We ran HSE06 hybrid DFT on RhV (Cmmm, orthorhombic) (ε_biax = +1.5% in the (100) plane) and found that its volume is 13 Å³/atom. As measured, unstrained RhV (P4/mmm) has a volume of 13.58 Å³/atom (diffraction).
When BeCd4Te5 (I-4) is calculated with r2SCAN meta-GGA, the volume is 32 Å³/atom.